First-principles data

Ni2GeSi, (100)-oriented film, ~9 Å thick
functional: GGA-PBE
work function φ: 4.45 eV

orthorhombic Ca6SiGeO2 [Imm2]
functional: HSEsol
computed bandgap energy: 0.61 eV
experiment: Ca6SiGeO2 (alloy, Pnma): band gap 0.84 eV (diffuse reflectance)

orthorhombic Al2InGaTe4 [I222]
functional: GGA-PBEsol
density: 5.671 g/cm3
average nearest-neighbor distance: 2.813 angstrom
length of lattice vector a: 6.607 angstrom
cell length b: 8.142 angstrom
length of lattice vector c: 8.153 angstrom
average bond length from In to its 4 closest atoms: 3.360 angstrom

tetragonal Sr4As2O [I4/mmm]
functional: r²SCAN
length of lattice vector a: 4.857 angstrom
length of lattice vector c: 16.36 angstrom
experiment: a = 4.831 Å

(10-10) trigonal NaLi2H3 surface [P-3m1], slab thickness = 13.1 Å
functional: GGA-PBEsol
VBM depth below vacuum: 4.06 eV

CuAu-ordered Ga2PAs, neutral O at an interstitial site, 32 atoms per supercell
functional: LDA
max. displacement of host atoms: 0.490 angstrom

GaBSb2 [R3m], neutral Ga vacancy, 28-atom cell
functional: GGA-PBEsol
mean outward relaxation of the nearest neighbours around the defect: -0.349 angstrom
max. displacement of host atoms: 0.438 angstrom

rhombohedral Sn4GeS3Te2 [R3m]
functional: MACE-MPA-0 (machine-learned potential)
Voigt–Reuss–Hill shear modulus: 12.36 GPa
E_Hill: 31.76 GPa
VRH Poisson's ratio: 0.285
longitudinal acoustic velocity (polycrystalline average): 2.776 km s⁻¹
shear sound speed (polycrystalline): 1.522 km s⁻¹
θ_D from elastic constants: 166.4 K